Measurements on Pt (Fm-3m) find a volume of 15.09 Å³/atom (diffraction). Within GFN1-xTB (tight binding), face-centered cubic platinum is found to have a volume of 17 Å³/atom. NbSiC2 (P6_3mc) was studied in PET-OMat-S (machine-learned potential), where its volume equals 13 Å³/atom.